DFT results

compound & space group & system & theory & remark & longitudinal sound speed in the polycrystalline material [km/s] & shear sound speed (polycrystalline) [km/s] & Debye temperature Θ$_{D}$ from the average sound velocity [K] & expt. \\
\hline
MnPd$_{5}$Sb & P4/mmm, No. 123 & - & r²SCAN & - & 4.691 & 2.346 & 306.8 & - \\
Co$_{2}$Pt$_{7}$ & Fmmm, No. 69 & - & GGA-PBEsol & - & 4.645 & 2.375 & 327.3 & - \\
NaCaTlSn & F$\bar{4}$3m, No. 216 & - & GGA-PBEsol & - & 3.309 & 2.015 & 221.2 & - \\
CuAg7 & Fm-3m & - & EAM (force field) & - & 3.763 & 1.712 & 225.7 & - \\
KHgF3 & Pm-3m & - & PET-MAD-S 1.6 (machine-learned potential) & - & 3.786 & 1.491 & 190.4 & - \\
rock-salt gallium arsenide & - & - & PET-MAD-S 1.6 (machine-learned potential) & - & 4.502 & 2.358 & 294.9 & GaAs (F-43m): transverse speed of sound 3.35 km/s (300 K); GaAs (cubic, F-43m): longitudinal speed of sound 5.2 km/s, Debye temperature 344 K \\
TaIrCo$_{4}$ & F$\bar{4}$3m, No. 216 & - & GGA-PBEsol & - & 5.327 & 2.817 & 411.1 & - \\
Cr$_{3}$Te$_{2}$Se$_{2}$ & C2/m, No. 12 & - & r²SCAN & - & 3.965 & 2.213 & 258.5 & - \\
Zn$_{6}$InO$_{8}$ & Fm$\bar{3}$m, No. 225 & - & MACE-MPA-0 (machine-learned potential) & - & 5.173 & 2.128 & 294.2 & - \\
CrRuIr$_{2}$ & P4/mmm, No. 123 & - & GGA-PBEsol & - & 6.164 & 3.653 & 508.5 & - \\
NbB12 & Fm-3m & - & PET-OMat-S (machine-learned potential) & - & 11.47 & 7.183 & 1195 & - \\
La$_{2}$Zr$_{2}$S$_{7}$ & Fd$\bar{3}$m, No. 227 & - & SevenNet-l3i5 (machine-learned potential) & - & 5.180 & 2.513 & 286.8 & - \\
Pt$_{7}$Co & Fm$\bar{3}$m, No. 225 & - & HISS & doubtful & 4.520 & 2.325 & 315.5 & - \\
FePt$_{3}$Ni$_{2}$ & Cmmm, No. 65 & - & r²SCAN & - & 4.845 & 2.563 & 359.2 & - \\
tin selenide & P6$_{3}$/mmc, No. 194 & - & rev-vdW-DF2 & - & 3.518 & 1.847 & 203.2 & SnSe (Pnma): transverse speed of sound 1250 m/s (ultrasonic pulse echo); SnSe (orthorhombic distorted rock salt, Pnma): Debye temperature 188 K (300 K); SnSe (α, Pnma): longitudinal speed of sound 2717 m/s \\
KBaTa2O6 & Fm-3m & - & MACE-MPA-0 (machine-learned potential) & - & 6.152 & 3.471 & 481.4 & - \\
Gd$_{6}$GeTe$_{3}$Se$_{2}$ & C2/m, No. 12 & - & r²SCAN & not the ground state & 3.842 & 2.173 & 237.5 & - \\
WIr7 & Fm-3m & - & GFN1-xTB (tight binding) & - & 4.340 & 2.478 & 330.5 & - \\
MoPt$_{3}$ & Pm$\bar{3}$m, No. 221 & - & MACE-MPA-0 (machine-learned potential) & - & 4.733 & 2.325 & 310.4 & - \\
TaRu$_{7}$ & Fm$\bar{3}$m, No. 225 & - & PET-MAD-S 1.6 (machine-learned potential) & - & 5.618 & 3.068 & 422.3 & - \\
B2Al2P3Sb & Cm & - & GGA-PBEsol & - & 7.392 & 4.345 & 553.7 & - \\
cesium hydride & Fm$\bar{3}$m, No. 225 & on the lattice of RbH & PET-OMat-S (machine-learned potential) & - & 2.695 & 1.458 & 160.1 & - \\
Y$_{3}$SiN & Pm$\bar{3}$m, No. 221 & - & PET-OMat-S (machine-learned potential) & - & 5.830 & 3.404 & 409.6 & - \\
Ba6TiO8 & Fm-3m & - & HSE06 & - & 5.049 & 2.801 & 342.4 & - \\
iron(II) sulfide & P$\bar{6}$m2, No. 187 & on the lattice of TiS & GGA-PBEsol & - & 4.804 & 2.824 & 383.8 & unstrained FeS (tetragonal anti-PbO type, P4/nmm): Debye temperature 257 K (single crystal, calorimetric, relaxation calorimetry) \\
Hf$_{2}$CrPt & P4/mmm, No. 123 & - & GGA-PBEsol & - & 4.242 & 2.129 & 277.9 & - \\
LaAuCu$_{4}$ & F$\bar{4}$3m, No. 216 & - & MACE-MPA-0 (machine-learned potential) & - & 3.620 & 1.728 & 228.4 & - \\
CoPt$_{5}$ & P4/mmm, No. 123 & - & GGA-PBEsol & - & 4.418 & 2.071 & 285.7 & - \\
MgTaCo$_{2}$ & Fm$\bar{3}$m, No. 225 & - & EAM (force field) & - & 4.539 & 2.012 & 272.7 & - \\
Mg$_{4}$La$_{4}$CdHg$_{3}$In$_{4}$ & P$\bar{4}$3m, No. 215 & on the lattice of Mg4La4Zn3CdIn4 & PET-OMat-S (machine-learned potential) & - & 3.451 & 1.666 & 189.8 & - \\
InAlPSb & Pmc2$_{1}$, No. 26 & - & r²SCAN & - & 4.843 & 2.707 & 298.6 & - \\
HfRh$_{3}$B & Pm$\bar{3}$m, No. 221 & - & r2SCAN+rVV10 & - & 5.781 & 3.080 & 428.3 & - \\